Simulation summary

Within r2SCAN+D3(BJ), HfSnSe2Te2 (#6) (-3% biaxial strain parallel to (001)) is found to have a longest distance from Se to its first shell of neighbours of 2.805 Å and a strain normal to the (001) plane of 2.177 %. Within MACE-MPA-0 (machine-learned potential), LaPtAu2 (C2/c) (remark: without LO-TO splitting) is found to have a highest zone-center phonon frequency of 148 cm⁻¹. H2NiO2 (#12) was studied in SCAN, where its largest spin moment on one atom equals 1.697 μB. Experiment gives H2NiO2 (beta, brucite type, P-3m1) an ordered moment of 2 μB (powder, for Ni, neutron diffraction). Within r2SCAN, H4MnO2Cl2 (#12) (-3% axial strain in the [001] direction) (remark: not the ground state) is found to have a volume of 12.7 Å³ per atom. Experiment gives unstrained H4MnO2Cl2 (C2/m) a volume of 13.22 Å³/atom (diffraction). La3Ag2NiGa2Sn (#38) was studied in HSE06, where its computed band gap equals 0.00 eV. Zr3SnN (Cmcm) (on the lattice of Ti3SnN) was studied in r2SCAN, where its bulk modulus equals 320 GPa. Ti3Mo2Al (#123) was studied in r2SCAN, where its density of states within about 0.2 eV of the Fermi level equals 0.953 states/eV per atom. Within PET-OMat-S (machine-learned potential), Co2Pt3Ni3 (#8) is found to have a lowest optical phonon at the zone centre (negative if imaginary) of 60.99 cm⁻¹.